Computed values

- Cd3Se2Te [Cmc21], -3.6% uniaxial strain along [100], other dimensions held: GGA-PBE computed E_g^dir 0.662 eV
- Sr3Ti2SnO9 [P4/mmm]: GGA-PBEsol computed E_g^dir 2.238 eV
- 1T-hafnium disulphide, -1.5% (0001) biaxial strain: HSE computed E_g^dir 2.715 eV
- trigonal lithium hexafluorostannate [P-31m, #162]: HSE computed E_g^dir 7.385 eV
- cubic STO [Pm-3m, #221], +2% (110) biaxial strain: GGA-PBEsol computed E_g^dir 1.953 eV [measured: unstrained SrTiO3 (cubic perovskite, Pm-3m): smallest direct gap = 3.77 eV (single crystal, 300 K, spectroscopic ellipsometry)]
- tetragonal Bi2VSbO8 [I-4, #82], in the Bi2VAsO8 lattice: GGA-PBE computed E_g^dir 2.327 eV
- ZrHfO4 [P4/mmm], on the lattice of ZrTiO4: HSE computed E_g^dir 5.216 eV
- monoclinic ordered AgInSe0.5Te1.5 [C2, #5]: GGA-PBEsol (remark: doubtful: the gap is so narrow that the bands may be crossed or inverted) computed E_g^dir 0.018 eV